At the DFT (PBE) level, AlInScN3 in P3m1 (+1% biaxial strain in the (0001) plane) shows a calculated direct gap Eg,dir of 2.344 eV.
At the DFT (PBE) level, TiNaTlF6 in F-43m (remark: doubtful) shows an orientationally averaged effective hole mass (harmonic average) of 1.981 m0.
According to DFT (PBEsol), NiO in R-3m (+2% uniaxial strain along [11-20], other dimensions held) has a largest local spin magnetic moment μ_spin of 1.277 μ_B, a strain energy of 3.199 meV/atom and a uniaxial tensile stress (negative in compression) of 6.187 GPa. Experiment gives unstrained NiO (rhombohedral, R-3m) an ordered moment of 2 μB (for Ni, neutron diffraction).
According to DFT (r2SCAN), CaC2-II in C2/c has a mass density of 2.196 g cm⁻³, an average nearest-neighbor distance ⟨dNN⟩ of 1.692 angstrom, a unit cell dimension a of 6.606 angstrom, a unit-cell edge length b of 4.173 angstrom, a unit cell dimension c of 7.342 angstrom and a conventional-cell β of 106.7 deg. In the lab, it shows a density of 2.17 g/cm³ (II, X-ray density) and a = 6.6, b = 4.19, c = 7.31 Å (83 K, on the paper's own axes).